crystal; symmetry; case; method; calculated band gap [eV]; measured
Mg₂ZnO₃; #12; (010) in-plane biaxial strain of -3%; HSE06@PBE; 4.9; -
CuInSSe; #25; -; r²SCAN; 0.2; CuInSSe (alloy, I-42d): band gap 1.2 eV
CuZr; #8; (010) in-plane biaxial strain of +3%; GGA-PBE; 0.0; -
CoZn₅O₆; #156; (0001) in-plane biaxial strain of +1%; GGA-PBEsol; 0.0; -